Calculated properties

When GaC3NH12 [R3m] is calculated with r2SCAN+rVV10, the average volume per atom is 9.2 Å3/atom. Experiment gives it a volume of 9.78 Å³/atom (150 K, diffraction).

We ran r2SCAN on Mg₃TeO₆ [R-3] and found that its κph,a (300 K, r2SCAN BTE) is 8.37 W/(m K), its BTE-calculated b-direction phonon thermal conductivity κph at 300 K in r2SCAN is 8.37 W/(m K), its κL,c(300 K) from DFT (r2SCAN) + phonon BTE is 8.35 W/(m K), its Λ at κ_cum/κL = 0.5 (r2SCAN phonon BTE, 300 K) is 44.3 nm, its Tr(κL)/3 of the isotopically pure material at 300 K (BTE, r2SCAN functional) is 8.46 W/(m K) and its four-phonon contribution to the total scattering rate of heat-carrying phonons at 300 K (BTE, r2SCAN) is 5.4 %.

We ran r2SCAN on Y₂SiTe (10-17) [R-3m] and found that its work function Φ is 4.24 eV.

When Cu₂SnSeS₂ [Cmc2₁] is calculated with r2SCAN, the e-ph coupling parameter for 0.05 doped holes per atom using the r²SCAN functional is 0.176, the logarithmic average phonon frequency ω_log at 0.05 holes per atom in r2SCAN is 12.4 meV, the anisotropic Tc at a doping of 0.05 holes per atom (r2SCAN) is 0.0 K and the superconducting critical temperature Tc at a hole concentration of 0.05 per atom in r2SCAN is 0.0 K.

We ran r2SCAN with the gap of HSE06, with independent particles on palladium selenide (Pd₂Se₃) [Pmmn] and found that its 365 nm k value of the film is 2.18 and its Re(ñ) of the film at 365 nm is 2.87.

We ran r2SCAN on the Na-Ca-Bi compound NaCaBi [P-62m] and found that its calculated electronic band gap is 0.79 eV.

When calcium indium telluride (Ca₂In₂Te₅) [P-3m1] is calculated with rev-vdW-DF2, the formation energy from the elements is -0.87 eV atom⁻¹.

When magnesium zinc tin arsenide (MgZnSn₂As₄) [I-4] is calculated with r2SCAN+rVV10, the formation energy from the elements is -0.32 eV atom⁻¹.